LiNi2As2 (I4/mmm) | DFT-LDA | density of states within about 0.2 eV of the Fermi energy: 0.552 states/eV per atom
C9H6AuClN3PS3 (No. 2), at 4 GPa | DFT-LDA | computed Eg^dir: 2.746 eV
tin cadmium telluride Sn5CdTe6 (No. 12), under uniaxial strain of +3% in the [010] direction, other dimensions fixed | DFT (PBEsol) | E(ε) − E(0): 6.034 meV/atom | stress along the uniaxial loading direction (positive for tension): 2.227 GPa
rock-salt YSe (Fm-3m), -0.8% uniaxial strain along [001] | r2SCAN meta-GGA | cell volume per atom: 23.7 A^3/atom [observed: unstrained YSe (Fm-3m): volume = 23.76 Å³/atom (diffraction)]
Ag4Zn3 (I4/mmm) | MACE-MPA-0 (machine-learned potential) (remark: doubtful: it relaxed to a cell whose proportions differ from the given one's by over 8%) | lowest zone-center optical phonon frequency (negative if imaginary): 46.54 cm^-1
In2Al5As6Sb (No. 160), +1.5% uniaxial strain parallel to [1-100] | r2SCAN meta-GGA | E(ε) − E(0): 1.722 meV/atom | stress along the uniaxial loading direction (positive for tension): 1.471 GPa
Au3VSSe3 (No. 160) | HSE06 hybrid DFT | elastic stiffness constant C33: 54.67 GPa | elastic stiffness constant C44: 18.10 GPa | Poisson's ratio (Hill): 0.295 | polycrystalline longitudinal elastic wave velocity vl: 2.802 km/s | transverse sound velocity vt of the polycrystalline aggregate: 1.510 km/s | Debye temperature ΘD from the average sound velocity: 167.1 K
Pb4BiSbBr2 (No. 2) | SevenNet-l3i5 (machine-learned potential) | bulk modulus: 27 GPa
KBiHf2O6 (R3) | MACE-MPA-0 (machine-learned potential) | elastic stiffness constant C44: 63.74 GPa | Poisson's ratio (Hill): 0.225 | polycrystalline longitudinal elastic wave velocity vl: 4.810 km/s | transverse sound velocity vt of the polycrystalline aggregate: 2.865 km/s | Debye temperature ΘD from the average sound velocity: 388.3 K
SrCoMgGa2 (P4/mmm) | r2SCAN meta-GGA | computed E_gap: 0.00 eV
TaNbAl6 intermetallic (No. 65) | DFT (PBEsol) | cell volume per atom: 15.6 A^3/atom
TiSi3C4 (Amm2) | GFN1-xTB (tight binding) | bulk modulus: 183 GPa
lanthanum ruthenium tin silicide LaRuSnSi (No. 11), at the lattice parameters of LaRuGeSi | DFT (PBEsol) | density of states within about 0.2 eV of the Fermi energy: 0.396 states/eV per atom | VRH shear modulus G: 66.69 GPa | E_VRH: 176.7 GPa | Poisson's ratio (Hill): 0.325 | polycrystalline longitudinal elastic wave velocity vl: 5.554 km/s | transverse sound velocity vt of the polycrystalline aggregate: 2.827 km/s
C2H4As4 (No. 9) | rVV10 (remark: doubtful) | mh* (harmonic average over directions): 1.331 m_e
SbAs3Te6 (No. 11), (001) plane strained biaxially by +3.6%, remaining dimensions unchanged | r2SCAN meta-GGA | mh* (harmonic average over directions): 0.528 m_e | E(ε) − E(0): 14.05 meV/atom | average in-plane stress (tensile positive): 1.744 GPa
tungsten manganese arsenide WMnAs (No. 129) | vdW-DF2 (remark: not the ground state) | magnetic moment per atom: 0.83 μB/atom
PtNi2Sn4 intermetallic (No. 166) | SevenNet-l3i5 (machine-learned potential) | lowest zone-center optical phonon frequency (negative if imaginary): 53.47 cm^-1
tantalum cobalt germanide TaCoGe2 (No. 129) | SevenNet-0 (machine-learned potential) | elastic stiffness constant C44: 71.30 GPa | Poisson's ratio (Hill): 0.371 | polycrystalline longitudinal elastic wave velocity vl: 4.918 km/s | transverse sound velocity vt of the polycrystalline aggregate: 2.230 km/s | Debye temperature ΘD from the average sound velocity: 304.4 K
Ga4Sb3As7 (R3) | PBEsol0 (remark: doubtful) | computed E_gap: 1.01 eV
Sr4SSe3 (Cmmm), on the lattice of Ba4SSe3 | r2SCAN meta-GGA | bulk modulus: 20 GPa
francium silver copper sulfide FrAgCu2S2 (No. 15), P-1 site ordering | HSE06 hybrid DFT (remark: doubtful: it includes the strain energy of another functional's geometry) | ΔE relative to the C2/m ordered structure (67% unlike pairs): 0.120 meV/atom
Sn5S6Te4 (No. 156), +1.6% (0001) biaxial strain | r²SCAN+D3(BJ) | length of lattice vector a: 3.892 Å | lattice constant c: 30.82 Å | volumetric mass density: 5.325 g/cm3 | mean NN distance: 2.712 Å | shortest bond length from Te to its first coordination sphere: 2.886 Å | distance from Te to its farthest first-shell neighbor: 2.895 Å
NaIn2Br3 (C2/c), C2 order with 56% unlike pairs | DFT (PBEsol) (remark: doubtful: it relaxed to a cell whose proportions differ from the given one's by over 8%) | formation energy: -1.00 eV per atom
cadmium strontium scandium oxide CdSrSc4O8 (No. 162) | DSH | computed E_gap: 2.90 eV
W4IrPt3 intermetallic (No. 42), +0.8% uniaxial strain parallel to [010] | BEEF-vdW | density of states within about 0.2 eV of the Fermi energy: 0.583 states/eV per atom
Pb5Se2I6 (C2/m), on the lattice of Pb5S2I6 | HSE06 hybrid DFT | computed E_gap: 2.19 eV
Sc2S2Se (No. 160) | HSE06+D3(BJ) | electron band mass: 0.54 m_e
Fe3Pt2 (P63/mmc) | rMS-RPBEl (remark: doubtful: it includes the strain energy of another functional's geometry) | formation energy: 0.27 eV per atom
gallium aluminum nitride Ga5AlN6 (No. 25) | r2SCAN meta-GGA | length of lattice vector a: 3.170 Å | unit cell dimension b: 9.511 Å | lattice constant c: 4.482 Å | volumetric mass density: 5.648 g/cm3 | mean NN distance: 1.928 Å
cesium mercury scandium chloride CsHgScCl6 (No. 149) | r2SCAN meta-GGA | computed Eg^dir: 3.106 eV
orthorhombic CHN | GLLB-SC (remark: doubtful) | mh* (harmonic average over directions): 3.370 m_e
C6Br3F3 (C2/c) | r²SCAN0 | computed Eg^dir: 4.987 eV